formula, symmetry, theory, result, lab value
NaMnAs, "P4/nmm, tetragonal", hybrid DFT (HSE06), volume 21.4 Å³/atom, volume 20.87 Å³/atom (diffraction)
Ta2CN, "P63/mmc, hexagonal", DFT (r2SCAN), shear modulus 182 GPa; Young's modulus 461 GPa, -
GdScSi2, "Pmmn, orthorhombic", DFT (PBE), formation energy -0.80 eV/atom, -
Al4SiAs2S, "I-42m, tetragonal", HSE06+D3, calculated band gap 1.81 eV, -